First-principles data

| Compound | Symmetry | System | experimental value | Theory | Remark | Result |
|---|---|---|---|---|---|---|
| orthorhombic PbSi5C6 | Pmm2, no. 25 | - | - | r²SCAN | - | volume per atom 11.4 A^3/atom |
| monoclinic Ga3AlN3P | Cm, no. 8 | - | - | r²SCAN | - | softest optical mode frequency at q = 0 (negative if unstable) 110.5 cm^-1 |
| Ba2MgCu | R3m | - | - | HSE | - | density of states within about 0.2 eV of the Fermi energy 0.744 states/eV per atom; average vF 4.342 10⁵ m/s |
| cubic InAg2Lu | Fm-3m, no. 225 | - | - | GGA-PBEsol | - | bulk resistivity at room temperature 17.9 uOhm cm |
| tetragonal SnCu2MgSe4 | P-42m, no. 111 | - | - | r²SCAN | without LO-TO splitting | highest optical phonon frequency at Γ 305 cm^-1 |
| MgHfF6 | Fm-3m | - | - | LDA | doubtful | directionally averaged hole effective mass (harmonic mean) 3.162 m_e |
| 2H-WS2 | - | -2% biaxial strain in the (0001) plane | unstrained WS2 (P63/mmc): thermal conductivity = 53 W/(m K) (bilayer), thermal conductivity = 124 W/(m K) (in the basal plane, 295 K), thermal conductivity = 2.9 W/(m K) (along c, 295 K, frequency-domain thermoreflectance) | PET-OMAD-S+D3(BJ) (machine-learned potential) | - | mean κ_lat (T = 300 K) 139.1 W m⁻¹ K⁻¹; phonon thermal conductivity κph in the plane normal to c at room temperature 204.7 W m⁻¹ K⁻¹; lattice thermal conductivity parallel to c (300 K) 7.794 W m⁻¹ K⁻¹; average lattice thermal conductivity of the isotopically pure crystal at room temperature 184.5 W m⁻¹ K⁻¹ |
| rhombohedral Sc2SbTe | R3m, no. 160 | - | - | r²SCAN | - | density of states within about 0.2 eV of the Fermi energy 0.684 states/eV per atom; average vF 2.890 10⁵ m/s; directionally averaged bare plasma frequency 2.781 eV; unscreened plasma energy in the basal plane 3.176 eV; c-axis Drude plasma frequency 1.742 eV; directionally averaged resistivity–mean free path product 20.64 10⁻¹⁶ Ω m² |
| ellisite (Tl3AsS3) | - | - | - | r²SCAN | - | ΔEf -0.41 eV atom⁻¹ |
| tetragonal Al3AsSb2 | I-4m2, no. 119 | -3% uniaxial strain along [001] | - | r²SCAN | - | computed minimum direct band gap 1.244 eV |
| cubic SnIrZrLi | F-43m, no. 216 | - | - | B3PW91 | - | computed minimum direct band gap 3.017 eV |
| tetragonal CoAlB | P4/nmm, no. 129 | - | - | LDA | - | ΔEf -0.31 eV atom⁻¹ |
| tetragonal RhTi2 | I4/mmm, no. 139 | +1% biaxial strain in the (100) plane, other dimensions held | - | GGA-PBEsol | without LO-TO splitting | highest optical phonon frequency at Γ 335 cm^-1 |
| orthorhombic Ag2Cs4PAs | Amm2, no. 38 | - | - | optB88-vdW | - | computed band-gap energy 1.01 eV |
| tetragonal Mg3BN3 | P4/mmm, no. 123 | at 4 GPa | - | PET-MAD-S 1.6 (machine-learned potential) | without LO-TO splitting | highest optical phonon frequency at Γ 1779 cm^-1 |
| CaNiC2 | Amm2 | - | - | r²SCAN+rVV10 | - | ΔEf -0.30 eV atom⁻¹ |
| hexagonal Ta3AsP2 | P-6m2, no. 187 | - | - | HSE | - | volume per atom 16.1 A^3/atom |
| tetragonal NbTi2Si2 | P4/mbm, no. 127 | -3% uniaxial strain along [110] | - | PET-OMat-S (machine-learned potential) | - | softest optical mode frequency at q = 0 (negative if unstable) 128.8 cm^-1 |
| Mg2Y2Ag3Au | I4mm | - | - | PET-OMAD-S (machine-learned potential) | - | ΔEf -0.40 eV atom⁻¹ |
| orthorhombic Ga3Ti2N5 | Imm2, no. 44 | - | - | GGA-PBEsol | - | ΔEf -0.83 eV atom⁻¹ |
| tetragonal NbTaGe | I4mm, no. 107 | on the lattice of TaNbSn | - | GGA-PBEsol | - | basal-plane ρλ 17.86 10⁻¹⁶ Ω m²; c-axis resistivity scaling figure of merit (ρ0λ) 10.96 10⁻¹⁶ Ω m² |
| hexagonal AuAgK6O2 | P-6m2, no. 187 | - | - | r²SCAN | - | ΔEf -0.70 eV atom⁻¹ |
| tetragonal SrSiAs2 | I-42d, no. 122 | - | - | r²SCAN | - | CBM effective mass 0.39 m_e |
| trigonal SnIn2Rh2 | P-3m1, no. 164 | +1.5% biaxial strain in the (0001) plane | - | LDA | - | density of states within about 0.2 eV of the Fermi energy 0.496 states/eV per atom |
| trigonal CrS2 | P-3m1, no. 164 | - | - | r²SCAN+rVV10 | - | computed band-gap energy 0.00 eV |
| tetragonal NbTiLa2Ge2 | P-4m2, no. 115 | +1% biaxial strain in the (001) plane | - | MACE-MPA-0 (machine-learned potential) | - | strain energy 1.659 meV per atom; direction-averaged in-plane stress σip (positive for tension) 1.117 GPa |
| tetragonal CoCuEuP2 | I-4m2, no. 119 | - | - | MACE-MPA-0 (machine-learned potential) | - | volume per atom 15.4 A^3/atom |
| tetragonal SrLi4N2 | I4_1/amd, no. 141 | - | - | GGA-PBEsol | without LO-TO splitting | highest optical phonon frequency at Γ 735 cm^-1 |
| rhombohedral Zn2SrTeO6 | R-3, no. 148 | - | - | GW (G₀W₀@HSE06) | - | computed minimum direct band gap 5.360 eV |
| trigonal ZrTiSeTe3 | P3m1, no. 156 | - | - | SOGGA | doubtful: it includes the strain energy of another functional's geometry | ΔEf -0.76 eV atom⁻¹ |
| monoclinic ZnInAs2 | P2/m, no. 10 | on the lattice of InAuAs2 | - | LDA | - | density of states within about 0.2 eV of the Fermi energy 0.442 states/eV per atom; average vF 7.171 10⁵ m/s |
| orthorhombic Ge | Cmcm, no. 63 | - | - | r²SCAN | doubtful: the gap is so narrow that the bands may be crossed or inverted | computed band-gap energy 0.09 eV |